crystal	space group	system	functional	remark	result	measured
AuInO	Cmme, orthorhombic	-	PBEsol	doubtful	lattice constant b 8.486 Å; lattice constant c 4.494 Å	-
scandium(III) telluride (Sc2Te3)	C2/c, monoclinic	+2% biaxial strain in the (001) plane	PBEsol	-	lattice constant b 7.428 Å; lattice constant c 7.377 Å; density 6.112 g/cm³; mean distance to the nearest neighbour 2.907 Å; shortest distance from Sc to its first shell of neighbours 2.900 Å; longest distance from Sc to its first shell of neighbours 3.029 Å	unstrained Sc2Te3 (hexagonal): density = 5.29 g/cm³ (298 K)
Fe4SrKAs4	C2/m, monoclinic	+1% uniaxial strain along [001]	PBEsol	-	lattice constant b 3.848 Å; lattice constant c 7.746 Å; density 5.955 g/cm³; mean distance to the nearest neighbour 2.486 Å; shortest distance from K to its first shell of neighbours 3.266 Å; longest distance from K to its first shell of neighbours 3.873 Å	-
alpha-NaOH	Cmcm	-	PBE	doubtful	lattice constant b 11.47 Å; mean distance to the nearest neighbour 1.426 Å; shortest distance from H to its first shell of neighbours 0.973 Å; longest distance from H to its first shell of neighbours 0.973 Å	b = 11.378 Å (294 K, X-ray diffraction, on the paper's own axes)
lepidocrocite (HFeO2)	Cmcm, orthorhombic	at 2.5 GPa	r²SCAN	not the ground state; doubtful: the cell's symmetry or starting geometry may have kept it from a lower structure	lattice constant b 11.66 Å; density 4.278 g/cm³; mean distance to the nearest neighbour 1.594 Å; change in volume -1.575 %	HFeO2 (Cmcm): a = 3.06, b = 12.51, c = 3.87 Å (diffraction, on the paper's own axes); HFeO2 (lepidocrocite (γ), Cmcm) at ambient pressure: density = 4 g/cm³
Ru2Ba2N3F3	Fmm2, orthorhombic	+1.6% uniaxial strain along [100]	PBE	doubtful	lattice constant b 13.72 Å	-
TaNbO5	Pmc21	+1.2% biaxial strain in the (010) plane	PBEsol	doubtful	lattice constant b 5.693 Å	-
PtCoRuSi6	Imm2, orthorhombic	-	PBE	doubtful	lattice constant b 5.925 Å; lattice constant c 11.52 Å	-